According to r2SCAN shifted to the HSE06 gap, monoclinic LaAg₃F₆ (P2₁/c, No. 14) has a refractive index at long wavelengths of 1.75, an electronic permittivity of 3.07, a refractive index at 589 nm of 1.78, a birefringence at long wavelengths of 0.030, a birefringence at 589 nm of 0.036 and a Abbe number of 32.

At the r2SCAN+rVV10 shifted to the HSE06 gap level, trigonal Cs₃PbHg₂Cl₉ (P3̄m1, No. 164) shows a refractive index at long wavelengths of 2.01, an electronic permittivity of 4.03, a refractive index at 589 nm of 2.17, a birefringence at long wavelengths of 0.016, a birefringence at 589 nm of 0.044 and an onset of direct absorption at 1 per μm of 2.75 eV.

At the r2SCAN+rVV10 shifted to the HSE06 gap level, USb2O6 (C2/m) shows a refractive index at long wavelengths of 2.20, an electronic permittivity of 4.85, a refractive index at 589 nm of 2.29, a birefringence at long wavelengths of 0.133, a birefringence at 589 nm of 0.149 and an onset of direct absorption at 1 per μm of 3.15 eV.

At the r2SCAN shifted to the HSE06 gap level, cubic NaCa₂TcH₆ (Fm3̄m, No. 225) shows a refractive index at long wavelengths of 2.20, an electronic permittivity of 4.86, a refractive index at 589 nm of 2.31, a Abbe number of 15, an onset of direct absorption at 1 per μm of 3.47 eV and a calculated onset above band gap of 0.42 eV.

According to r2SCAN+U shifted to the HSE06 gap, monoclinic Ba₂VO(PO₄)₂ (C2/c, No. 15) has a refractive index at long wavelengths of 1.69, an electronic permittivity of 2.86, a refractive index at 589 nm of 1.71, a birefringence at long wavelengths of 0.062, a birefringence at 589 nm of 0.065 and a Abbe number of 52.

According to r2SCAN shifted to the HSE06 gap, Cs2H3AsSeO8 (P-1) has a refractive index at long wavelengths of 1.58, an electronic permittivity of 2.49, a refractive index at 589 nm of 1.59, a birefringence at long wavelengths of 0.042, a birefringence at 589 nm of 0.044 and a Abbe number of 60.

At the r2SCAN shifted to the HSE06 gap level, pyrochlore thulium stannate (remark: 4f levels left out) shows a refractive index at long wavelengths of 1.93, an electronic permittivity of 3.73, a refractive index at 589 nm of 1.96, a Abbe number of 44, an onset of direct absorption at 1 per μm of 5.14 eV and a calculated onset above band gap of 0.63 eV.

At the r2SCAN+rVV10 shifted to the HSE06 gap level, monoclinic Na₃TbY₂Te₆ (C2/m, No. 12) shows a refractive index at long wavelengths of 2.60, an electronic permittivity of 6.76, a refractive index at 589 nm of 2.92, a birefringence at long wavelengths of 0.162, a birefringence at 589 nm of 0.290 and an onset of direct absorption at 1 per μm of 2.87 eV.

According to r2SCAN shifted to the HSE06 gap, orthorhombic CaTa₂N₄ (Cmcm, No. 63) has a refractive index at long wavelengths of 3.08, an electronic permittivity of 9.46, a refractive index at 589 nm of 3.46, a birefringence at long wavelengths of 0.388, a birefringence at 589 nm of 0.783 and an onset of direct absorption at 1 per μm of 1.68 eV.

According to r2SCAN shifted to the HSE06 gap, Rb2Na4Be2O5 (P42/mnm) has a refractive index at long wavelengths of 1.63, an electronic permittivity of 2.66, a refractive index at 589 nm of 1.66, a birefringence at long wavelengths of 0.010, a birefringence at 589 nm of 0.010 and a Abbe number of 37.

According to r2SCAN+rVV10 shifted to the HSE06 gap, orthorhombic CH₃N₂ORb (Pbca, No. 61) has a refractive index at long wavelengths of 1.63, an electronic permittivity of 2.65, a refractive index at 589 nm of 1.65, a birefringence at long wavelengths of 0.075, a birefringence at 589 nm of 0.081 and a Abbe number of 50.

As measured, BeTe (F-43m) has a refractive index of 2.65 (at 589 nm) and an electronic permittivity of 6.9. According to r2SCAN shifted to the HSE06 gap, wurtzite beryllium telluride (P6₃mc, No. 186) has a refractive index at long wavelengths of 2.60, an electronic permittivity of 6.76, a refractive index at 589 nm of 2.74, a birefringence at long wavelengths of 0.028, a birefringence at 589 nm of 0.039 and a Abbe number of 15.

At the r2SCAN shifted to the HSE06 gap level, tetragonal La₃Ta₂N₅S₂ (I4/mmm, No. 139) shows a refractive index at long wavelengths of 3.06, an electronic permittivity of 9.37, a refractive index at 589 nm of 3.28, a birefringence at long wavelengths of 0.300, a birefringence at 589 nm of 0.151 and an onset of direct absorption at 1 per μm of 1.23 eV.

At the r2SCAN+rVV10 shifted to the HSE06 gap level, monoclinic Rb₂PaCl₄F₂ (C2/m, No. 12) shows a refractive index at long wavelengths of 1.62, an electronic permittivity of 2.62, a refractive index at 589 nm of 1.63, a birefringence at long wavelengths of 0.065, a birefringence at 589 nm of 0.070 and a Abbe number of 55.

According to r2SCAN shifted to the HSE06 gap, cubic Ga₂₇As₂₆N (F4̄3m, No. 216) has a refractive index at long wavelengths of 3.35, an electronic permittivity of 11.2, a refractive index at 589 nm of 3.71, an onset of direct absorption at 1 per μm of 0.60 eV, a calculated onset above band gap of 0.03 eV and an onset of direct absorption at 10 per μm of 2.50 eV.

According to r2SCAN+U shifted to the HSE06 gap, monoclinic Mn₂FeSbO₆ (P2₁/c, No. 14) has a refractive index at long wavelengths of 2.13, an electronic permittivity of 4.53, a refractive index at 589 nm of 2.23, a birefringence at long wavelengths of 0.040, a birefringence at 589 nm of 0.064 and a Abbe number of 11.